IrSn2 in Fm-3m, #225 by SCAN => volume per atom 21 Å³ per atom [experimental value: volume 21.22 Å³/atom (diffraction)]
Cs2TlAgBr6 in Fm-3m by SCAN => unit cell dimension a 11.113 Å [experimental value: a = 11.08 Å]
Cd12Ge17B8O58 in P-4 by PBE+D3 => volume per atom 11 Å³ per atom [experimental value: volume 11.02 Å³/atom (293 K, diffraction)]
UAl3 in Pm-3m, #221 by BLYP => enthalpy of formation -0.3 eV atom⁻¹ [experimental value: formation enthalpy -105.4 kJ/mol (powder, 293 K, acid solution calorimetry)]
eitelite Na2Mg(CO3)2 by optB86b-vdW => bulk modulus K 73 GPa [experimental value: bulk modulus 68.6 GPa (single crystal, synchrotron single-crystal XRD in a diamond-anvil cell)]
Ni in Fm-3m by AM05 => bulk modulus K 230 GPa [experimental value: bulk modulus 186 GPa (isothermal)]
alpha-PbAlO(BO3) by DFT-r2SCAN => orientation-averaged shear modulus G 53.4 GPa, E_iso 133 GPa, isotropic transverse contraction ratio 0.245, elastic stiffness coefficient c11 87.7 GPa, elastic stiffness coefficient c12 38.0 GPa, elastic stiffness coefficient c13 84.5 GPa
Sc2Al in P6_3/mmc, #194 by DFT-r2SCAN => atomisation energy per atom 4.25 eV atom⁻¹
NaSmP2S6 in P2_1/c, #14 by revTPSS (remark: 4f levels left out) => calculated minimum vertical gap between the valence and conduction bands 3.03 eV
chalcopyrite CuGaTe2 in I-42d by SCAN => unit cell dimension a 5.999 Å, unit-cell edge length c 11.968 Å [experimental value: a = 6.023, c = 11.94 Å]
K2Mo3O10 in C2/c, #15, on the r2SCAN+rVV10 structure by DFT-r2SCAN => high-frequency dielectric constant 3.26
YCo3B2 in P6/mmm, #191 by vdW-DF2 => speed of sound for longitudinal waves 6.81 km s⁻¹, shear sound velocity 3.90 km s⁻¹, T_Debye 570 K [experimental value: Debye temperature 573 K (calorimetric, specific heat)]
forsterite (Mg2SiO4) in Pnma, on the r2SCAN structure by QSGW with the vertex => calculated energy band gap 9.5 eV [experimental value: band gap 8.4 eV (forsterite, single crystal)]
Bi12GeO20 in I23 by revPBE => volume per atom 17 Å³ per atom [experimental value: volume 15.82 Å³/atom (diffraction)]
B1 RbCl by r²SCANh => unit cell dimension a 6.612 Å [experimental value: a = 6.57 Å (NaCl structure)]
LiBa4Ta3O12 in P63mc by revPBE => high-frequency dielectric constant 4.58
C15 TmPt2 by BLYP => unit cell dimension a 7.771 Å [experimental value: a = 7.556 Å (MgCu2 type (C15))]
half-Heusler ZrNiSn by HSEsol => bulk modulus K 143 GPa
gadolinium gallium garnet (Gd3Ga5O12) by HSE06+D3 => enthalpy of formation -2.7 eV atom⁻¹
cyanospinel K2Hg(CN)4 by optB88-vdW => elastic stiffness coefficient c33 22.4 GPa, elastic stiffness coefficient c44 1.4 GPa, elastic stiffness coefficient c66 1.4 GPa
Li2SiO3 in Cmc2_1, #36 by SCAN => enthalpy of formation -2.8 eV atom⁻¹ [experimental value: formation enthalpy -1648.1 kJ/mol (298 K)]
periclase (MgO) by DFT-PBE => enthalpy of formation -2.7 eV atom⁻¹ [experimental value: formation enthalpy -601.6 kJ/mol]
beta-GaS, on the r2SCAN+rVV10 structure by r²SCAN+rVV10 with independent particles and HSE06's gap, where absorption reaches 1 per μm (remark: by direct transitions alone, 0.61 eV above the indirect gap) => calculated optical band gap energy 2.94 eV [experimental value: band gap 2.59 eV (hexagonal, indirect)]
CrB in Cmcm by DFT-r2SCAN => m_spin(Cr) 0.60 Bohr magnetons